Calculated properties

[SCAN] SrBr2 (P63/mmc): volume per atom = 29.9 Å³/atom; vs measured: SrBr2 (P4/n): volume = 32.22 Å³/atom (diffraction)
[r²SCAN+rVV10] Y4PdAu2Zn (R-3m, No. 166): volume per atom = 22.2 Å³/atom
[GFN1-xTB (tight binding)] In2AlP2As (P3m1), +0.8% biaxial strain in the (0001) plane: volume per atom = 25.0 Å³/atom
[MACE-MPA-0 (machine-learned potential)] Ti2IrGe2 (P4/mbm, No. 127): volume per atom = 15.4 Å³/atom